According to DFT (r2SCAN), a nanosheet of GaSe has a calculated Eg^dir of 2.585 eV. At the HSEsol level, S in P3121 shows a calculated Eg^dir of 3.118 eV. At the hybrid DFT (HSE06) level, hexagonal LiFeN in P6_3mc, #186 (+0.75% uniaxial strain along [0001]) shows a calculated Eg^dir of 1.515 eV. At the hybrid DFT (HSE06) level, tetragonal zircon BiVO4 in I4_1/amd, #141 (at 6 GPa) shows a calculated Eg^dir of 3.387 eV. Experimentally, MgCl2 (R-3m) has a band gap of 9.2 eV. At the GW (G0W0@PBE) level, CdI2-type MgCl2 shows a calculated Eg^dir of 8.130 eV. When BaZrO3 (Pm-3m) is measured, the smallest direct gap is 4.89 eV (cubic perovskite, UV-visible transmittance). According to GW (G0W0@PBEsol), cubic BaZrO3 in Pm-3m has a calculated Eg^dir of 4.977 eV. At the r2SCAN+D3(BJ) level, W4S3Se4Te in Cm (+0.8% uniaxial strain along [010]) shows a calculated Eg^dir of 1.256 eV. At the hybrid DFT (HSE06) level, trigonal ordered Hf0.5Zr0.5Se2 in P-3m1, #164 (-1% biaxial strain in the (0001) plane) shows a calculated Eg^dir of 1.757 eV.